Simulation summary

- MgSiO3 (Pbcn): r2SCAN meta-GGA mean atomic volume 10.8 Å³/atom [expt.: volume 10.76 Å³/atom (298 K, diffraction)]
- Sc2MoO6 (P2/c): r2SCAN meta-GGA mean atomic volume 10.8 Å³/atom
- WRuSi (Pnma): r2SCAN meta-GGA mean atomic volume 13.9 Å³/atom
- Mo5Si3C (P63/mcm): r2SCAN meta-GGA mean atomic volume 13.3 Å³/atom